Crystal  Space group  System  Method  Result  experiment
MgIrZn₂O₆  R3  at 10 GPa  r2SCAN  computed electronic band gap 0.0 eV  -
CaGeH₆  R3̄  -  SevenNet-l3i5 (machine-learned potential)  formation energy per atom 0.0 eV per atom  -
Cr₅Sn  Cmmm  -  RPA@r²SCAN  formation energy per atom 0.1 eV per atom  -
In₄Pb  P3̄m1  -  PET-MAD-S 1.6 (machine-learned potential)  cell volume per atom 27 A^3/atom  -
Sn₄Co₂PdNi  Amm2  -  PBEsol  cell volume per atom 17 A^3/atom  -
AgGaO2  Pna21  +1% biaxial strain in the (100) plane, other dimensions held  HSE06  computed smallest valence-to-conduction band gap at the same k-point 1.921 eV; median photon energy hν for optical transitions 8.766 eV  unstrained AgGaO2 (Pna21): band gap 2.2 eV (powder)
HfTe  P6₃/mmc  -  HSE06  computed electronic band gap 0.0 eV  -
Y3Rh2LiIn3  P-62m  -  PBEsol  cell volume per atom 21 A^3/atom  -